Compound; Symmetry; Method; Result; experiment
cubic Cs2Ge2Se5; P-43m; r2SCAN+rVV10; "ρ_calc 3.70 g/cm3; cohesive energy (E_coh) 3.38 eV atom⁻¹"; Cs2Ge2Se5 (monoclinic): density = 4.26 g/cm³ (calculated from X-ray cell)
tetragonal Na4IrGe (sodium iridium germanide); P4/nmm; phonons alone in r2SCAN, at 300 K; mean free path of conduction electrons at 300 K with the r2SCAN meta-GGA 22.0 nm; -
BeAl2Si2; I-42d; DFT-PBE; enthalpy of formation 0.21 eV atom⁻¹; -
hexagonal intermetallic YCdPb; P-62m; DFT (r2SCAN); enthalpy of formation -0.39 eV atom⁻¹; -
rhombohedral LiLuO2 (lithium lutetium oxide); R-3m; r2SCAN, of the electrons alone; "optical index n 1.920; birefringence δ 0.205"; -
rhombohedral Hg3GeF6; R-3m; DFT (r2SCAN); enthalpy of formation -1.87 eV atom⁻¹; -
rhombohedral intermetallic Ta6NbAl; R-3m; DFT (r2SCAN); Fermi velocity vF 4.33 10⁵ m/s; -
hexagonal WMoSe4 (tungsten molybdenum selenide); P-6m2; hybrid DFT (HSE06); calculated bandgap energy 1.53 eV; Mo0.5W0.5Se2 (monolayer, P63/mmc): optical gap = 1.57 eV (monolayer, 300 K, photoluminescence)